- monoclinic Mg2SnZnO4 (P2/m, no. 10), under 4 GPa: DFT (r2SCAN) volume 11 Å³/atom
- monoclinic CrRu2 (C2/m, no. 12), (001) biaxial strain, ε = +1.2%: DFT-PBEsol volume 13 Å³/atom
- monoclinic ordered Hf0.5Ti0.5MoSi4 (P2, no. 3): SevenNet-0 (machine-learned potential) volume 14 Å³/atom
- corundum-type In2O3 (R-3c, no. 167), -3% strain applied along the [1-100] axis: DFT (r2SCAN) volume 13 Å³/atom [observed: unstrained In2O3 (R-3c): volume = 12.61 Å³/atom (diffraction)]
- C7H6ClN3O4S2 (P1): rVV10 (remark: doubtful: the cell isn't fully relaxed) volume 11 Å³/atom [observed: volume = 11.34 Å³/atom (130 K, diffraction)]
- rhombohedral ordered Sn0.6Si0.4 (R-3m, no. 166): optPBE-vdW volume 30 Å³/atom
- Sn4C2AsSe (P-6m2): DFT-PBEsol volume 18 Å³/atom
- monoclinic BeZnSe2 (Cm, no. 8), +0.8% strain applied along the [010] axis: PET-OMat-S (machine-learned potential) volume 20 Å³/atom
- monoclinic PtMoTe4 (C2/m, no. 12): r²SCAN+rVV10 volume 26 Å³/atom
- rhombohedral In2Ge5 (R-3m, no. 166): PET-OMat-S (machine-learned potential) volume 22 Å³/atom
- rhombohedral In7NP6 (R3m, no. 160): MACE-MPA-0 (machine-learned potential) volume 25 Å³/atom
- HgS (P42/mnm): AM05 volume 27 Å³/atom [observed: HgS (F-43m): volume = 25.05 Å³/atom (diffraction)]
- rhombohedral ordered Rb0.5K0.5ClF6 (R-3, no. 148): PET-OMat-S (machine-learned potential) volume 16 Å³/atom
- C24H12Cl4N4O2S8 (P-1): HSE06+D3(BJ) volume 13 Å³/atom [observed: volume = 13.26 Å³/atom (293 K, diffraction)]
- CrNiSn (F-43m): PET-OMat-S (machine-learned potential) (remark: not the ground state) volume 17 Å³/atom
- tetragonal LaRhAuGa2 (P4/nmm, no. 129): MACE-MPA-0 (machine-learned potential) volume 21 Å³/atom
- trigonal Zr2Sn3S6Se4 (P3m1, no. 156): vdW-DF2 volume 27 Å³/atom
- tetragonal Ti4CoHg3 (P4/mmm, no. 123): DFT (r2SCAN) volume 17 Å³/atom
- orthorhombic Hf2TaVSi4 (Pmm2, no. 25): DFT (r2SCAN) volume 16 Å³/atom
- trigonal ordered In0.5Ga0.5P (P3m1, no. 156): DFT (r2SCAN) volume 23 Å³/atom
- orthorhombic MgIr2O6 (Cmmm, no. 65): MACE-MPA-0 (machine-learned potential) volume 11 Å³/atom
- cubic Rb3TaTe4 (I-43m, no. 217), (001) biaxial strain, ε = +1.2%: DFT-PBEsol volume 42 Å³/atom
- orthorhombic Co5Ni3 (Cmmm, no. 65): DFT-PBEsol volume 10 Å³/atom
- tetragonal SO2 (I41/amd, no. 141): rev-vdW-DF2 volume 11 Å³/atom [observed: SO2 (Aea2): volume = 18.45 Å³/atom (143 K, diffraction)]